Computed values

B2 AlIr
functional: DFT-PBEsol
bulk elastic modulus: 249 GPa

wurtzite aluminum nitride, ε_biax = -1% in the (0001) plane
functional: DFT-PBEsol
bulk elastic modulus: 213 GPa
measured: unstrained AlN (wurtzite, P63mc): bulk modulus 210 GPa (derived from measured elastic constants)

AlScYN₃ (P3m1, no. 156)
functional: DFT-PBEsol
bulk elastic modulus: 203 GPa

B2 InLa
functional: DFT (LDA)
bulk elastic modulus: 59 GPa

LaIn3 (Pm-3m)
functional: DFT-PBEsol
bulk elastic modulus: 59 GPa

Mg₂SrSb₂ (C2/m, no. 12)
functional: DFT-PBEsol
bulk elastic modulus: 41 GPa

beta-AlPt
functional: DFT-PBEsol
bulk elastic modulus: 202 GPa

rock-salt MgSe (Fm-3m)
functional: DFT-PBEsol
bulk elastic modulus: 66 GPa
measured: bulk modulus 62.8 GPa (powder, energy-dispersive X-ray diffraction under pressure)

Sr₂SeO (P4/mmm, no. 123)
functional: DFT-PBEsol
bulk elastic modulus: 56 GPa

wurtzite ZnSe (P63mc)
functional: DFT-PBE
bulk elastic modulus: 57 GPa
measured: ZnSe (zincblende, F-43m): bulk modulus 62 GPa (ultrasonic)

InCuTi₂ (I4/mmm, no. 139)
functional: MACE-MPA-0 (machine-learned potential)
bulk elastic modulus: 104 GPa

NbSiC₂ (P-4m2, no. 115)
functional: DFT-PBEsol
bulk elastic modulus: 198 GPa

zincblende cadmium sulphide (F-43m, no. 216), P = 2 GPa
functional: PET-OMAD-S (machine-learned potential)
bulk elastic modulus: 69 GPa
measured: CdS (P63mc) at ambient pressure: bulk modulus 59 GPa

TcSi (P2₁3, no. 198)
functional: PET-OMAD-S (machine-learned potential)
bulk elastic modulus: 229 GPa

chalcopyrite AlGaAs₂
functional: SevenNet-0 (machine-learned potential)
bulk elastic modulus: 63 GPa

Ti₃TaC₄ (Pm-3m, no. 221)
functional: PET-OMAD-S (machine-learned potential)
bulk elastic modulus: 259 GPa

fluorite-type barium fluoride
functional: PET-OMAD-S (machine-learned potential)
bulk elastic modulus: 63 GPa
measured: bulk modulus 57 GPa (cubic, polycrystal, 293 K)

Ru₂NbTi (P4/mmm, no. 123)
functional: MACE-MPA-0 (machine-learned potential)
bulk elastic modulus: 221 GPa

Pb2HgTe3 (P-3m1)
functional: WC
bulk elastic modulus: 50 GPa

TaNbB2 (P4/mmm)
functional: DFT-PBEsol
bulk elastic modulus: 259 GPa

zincblende zinc telluride, uniaxially strained by +1% along [111]
functional: DFT-PBEsol
bulk elastic modulus: 51 GPa
measured: unstrained ZnTe (F-43m): bulk modulus 50 GPa

Zn₂STe (R3m, no. 160)
functional: DFT-PBEsol
bulk elastic modulus: 61 GPa

MoNb₃N₄ (P-6m2, no. 187)
functional: DFT-PBEsol
bulk elastic modulus: 349 GPa

NaCl-type scandium arsenide
functional: DFT-PBE
bulk elastic modulus: 86 GPa